First-principles data

CsCuS6 in P-1; vdW-DF3-opt2; volume per atom 25 Å^3/atom; vs experiment: volume 25.24 Å³/atom (diffraction)
InAlP2 in I-42d; r²SCAN+D4; volume per atom 23 Å^3/atom
D022 VPt3 in I4/mmm; r²SCAN+rVV10; volume per atom 15 Å^3/atom; vs experiment: volume 14.36 Å³/atom (diffraction)
colquiriite-type LiSrAlF6; r²SCAN+D4; volume per atom 13 Å^3/atom
orthorhombic CaCl2 in Pnnm, no. 58; rVV10; volume per atom 28 Å^3/atom; vs experiment: volume 28.09 Å³/atom (diffraction)
tetragonal Tl2Ba2CaCu2O8 in I4/mmm, no. 139; HSE06; volume per atom 15 Å^3/atom; vs experiment: volume 14.52 Å³/atom (diffraction)
Ti2Ag in I4/mmm; LDA; volume per atom 16 Å^3/atom
tetragonal Ca12Al14O33 in I-4, no. 82; LAK; volume per atom 15 Å^3/atom
monoclinic SrGa2O4 in P21/c, no. 14; PBE+D3; volume per atom 15 Å^3/atom; vs experiment: volume 14.42 Å³/atom (diffraction)
1T-HfTe2; MS2; volume per atom 30 Å^3/atom
schafarzikite (FeSb2O4); rVV10; volume per atom 16 Å^3/atom; vs experiment: volume 15.60 Å³/atom (diffraction)
wurtzite CdS in P63mc; PBE; volume per atom 26 Å^3/atom; vs experiment: volume 25.12 Å³/atom (diffraction)
δ-NbNi3; r²SCANh; volume per atom 12 Å^3/atom; vs experiment: volume 12.32 Å³/atom (diffraction)
orthorhombic LiNiPO4 in Pnma, no. 62; vdW-DF-cx; volume per atom 10 Å^3/atom; vs experiment: volume 9.81 Å³/atom (diffraction)
monoclinic TlAsSe2 in P21/c, no. 14; rev-vdW-DF2; volume per atom 28 Å^3/atom; vs experiment: volume 27.29 Å³/atom (293 K, diffraction)
C11b Hf2Cu; revPBE; volume per atom 19 Å^3/atom; vs experiment: volume 18.64 Å³/atom (diffraction)
monoclinic SnGeS3 in P21/c, no. 14; PBEsol; volume per atom 24 Å^3/atom; vs experiment: volume 24.47 Å³/atom (diffraction)
1T-GeI2; B3LYP (remark: it relaxed far from the starting structure); volume per atom 64 Å^3/atom; vs experiment: GeI2 (P-6m2): volume 32.94 Å³/atom (diffraction)
α-NbO2 in I41/a; PBEsol; volume per atom 12 Å^3/atom; vs experiment: volume 11.68 Å³/atom (diffraction)
hexagonal FeGe; optB88-vdW; volume per atom 14 Å^3/atom; vs experiment: FeGe (P213): volume 12.89 Å³/atom (diffraction)
hexagonal NaAl11O17 in P63/mmc, no. 194; r²SCAN+D4; volume per atom 10 Å^3/atom; vs experiment: volume 10.53 Å³/atom (diffraction)
monoclinic Ba2ZnSi2O7 in C2/c, no. 15; r²SCAN+D3; volume per atom 15 Å^3/atom; vs experiment: volume 14.81 Å³/atom (293 K, diffraction)
SmNbO4 in C2/c; BLYP; volume per atom 14 Å^3/atom
chalcopyrite LiGaTe2 in I-42d; PBE; volume per atom 31 Å^3/atom
monoclinic KSb5S8 in Pc, no. 7; vdW-DF2; volume per atom 30 Å^3/atom
1T-PtS2; RPBE (remark: it relaxed far from the starting structure); volume per atom 28 Å^3/atom; vs experiment: volume 18.26 Å³/atom (diffraction)
monoclinic Tl2TeI6 in P21/c, no. 14; revPBE (remark: it relaxed far from the starting structure); volume per atom 55 Å^3/atom; vs experiment: volume 40.12 Å³/atom (diffraction)
rhombohedral K3B6O10Br in R3m, no. 160; r²SCAN0; volume per atom 13 Å^3/atom; vs experiment: volume 13.12 Å³/atom (296 K, diffraction)
orthorhombic GdSi in Pnma, no. 62; HSE06+D3; volume per atom 21 Å^3/atom; vs experiment: volume 22.12 Å³/atom (diffraction)
orthorhombic Pb3Bi2S6 in Cmcm, no. 63; vdW-DF3-opt2; volume per atom 26 Å^3/atom; vs experiment: volume 25.89 Å³/atom (diffraction)
orthorhombic TiOCl in Pmmn, no. 59; PBE+D3; volume per atom 16 Å^3/atom; vs experiment: volume 17.06 Å³/atom (diffraction)
Cu3PS4 in Pmn21; r2SCAN; volume per atom 17 Å^3/atom; vs experiment: volume 17.52 Å³/atom (diffraction)